Simulation summary

- SrO [P6_3/mmc, #194], initialized in the P63/mmc phase: PET-OMAD-S (machine-learned potential) cell volume per atom 19.8 Å3/atom; vs experimental value: SrO (Fm-3m): volume 17.18 Å³/atom (diffraction)
- RbBrF2 [P6_3/mmc, #194], under biaxial strain of +1% in the (0001) plane: DFT-HSE06 (remark: without LO-TO splitting) maximum zone-center phonon frequency (no LO-TO splitting) 512 cm^-1
- Ca2Mg2Au4AlGa [C222, #21]: r2SCAN+D3(BJ) cell volume per atom 20.7 Å3/atom
- MnPd2Pb [Fm-3m, #225], under biaxial strain of +2.4% in the (001) plane: DFT (LDA) total magnetic moment per atom 1.05 μB per atom
- NbRu2Al [Fm-3m, #225]: DFT (LDA) DOS within ~0.2 eV of E_F 0.091 states/eV per atom
- In2Ga2NAs3 [P3m1, #156]: PET-OMat-S (machine-learned potential) lowest zone-centre optic mode frequency (negative when imaginary) 31.68 cm^-1
- YCuMg5 [P4/mmm, #123]: PET-OMat-S (machine-learned potential) K_0 41 GPa
- A15 Ta3Au: SevenNet-l3i5 (machine-learned potential) lowest zone-centre optic mode frequency (negative when imaginary) 44.74 cm^-1
- ScAg2Ga2 [I4/mmm], on the lattice of YAg2Ga2: DFT-HSE06 calculated energy band gap 0.00 eV
- Al2SSeTe [Cm, #8]: DFT-r2SCAN (remark: doubtful: two programs disagree under PBEsol) effective mass of electrons 0.48 m_0
- AuCoS2 [R-3m, #166]: SevenNet-l3i5 (machine-learned potential) K_0 91 GPa
- Ir3PtAl4 [P4/mmm, #123]: DFT-PBEsol (remark: without LO-TO splitting) maximum zone-center phonon frequency (no LO-TO splitting) 429 cm^-1